DFT results

ordered In<sub>0.5</sub>Al<sub>0.5</sub>Sb (space group I-42d); HSE; calculated direct band gap 1.34 eV
BaCaSn (space group Pnma); HSE; calculated direct band gap 0.66 eV
Mg<sub>2</sub>Si<sub>2</sub>Sb<sub>3</sub>P (space group C2); r2SCANh; calculated direct band gap 1.52 eV; calculated band gap with SOC 1.43 eV; ρ 3.81 g/cm^3; energy above the convex hull of competing phases 103 meV per atom
praseodymium indate perovskite; HSE (remark: 4f levels left out); calculated direct band gap 4.28 eV
zinc-blende boron monophosphide (space group F-43m); HSE; calculated direct band gap 4.34 eV [experiment: BP (F-43m): smallest direct gap 4.25 eV (film, photo- and electroreflectance)]
Mg<sub>3</sub>TeO<sub>6</sub> (magnesium orthotellurate) (space group R-3); HSE; calculated direct band gap 5.40 eV; calculated band gap with SOC 5.16 eV
Te<sub>5</sub>O<sub>4</sub>F<sub>22</sub> (space group I4<sub>1</sub>/a); HSE; calculated direct band gap 5.38 eV
Ca3SiO (space group Pnma); HSE; calculated direct band gap 0.61 eV [experiment: band gap 0.87 eV (powder, diffuse reflectance)]
paraelectric lithium metatantalate; B3LYP; calculated direct band gap 5.11 eV; calculated band gap with SOC 4.97 eV; ρ 7.27 g/cm^3; energy above the convex hull of competing phases 11 meV per atom [experiment: LiTaO3 (R3c): smallest direct gap 4.9 eV (298 K), band gap 4.7 eV, density 7.4564 g/cm³ (single crystal)]
Zr<sub>4</sub>YO<sub>9</sub> (space group P1); HSE; calculated direct band gap 1.07 eV
InYBa<sub>2</sub>Se<sub>5</sub> (space group Cmc2<sub>1</sub>); HSE; calculated direct band gap 2.11 eV; ρ 5.31 g/cm^3; energy above the convex hull of competing phases 0 meV per atom [experiment: band gap 2.31 eV (powder, diffuse reflectance)]
GaAgTeSe (space group Cc); HSE; calculated direct band gap 1.29 eV